compound	space group	method	computed band gap [eV]	observed
BaSrCaP2	Cmc21	r2SCANh	1.94	-
VBO4	R-3, #148	HSE06	4.44	-
Tl2PbZrS4	C2/c, #15	r2SCAN+rVV10	1.11	-
Tl3TaS4	P-43n	HSE06	1.91	Tl3TaS4 (I-43m): band gap 2.7 eV (optical absorption edge)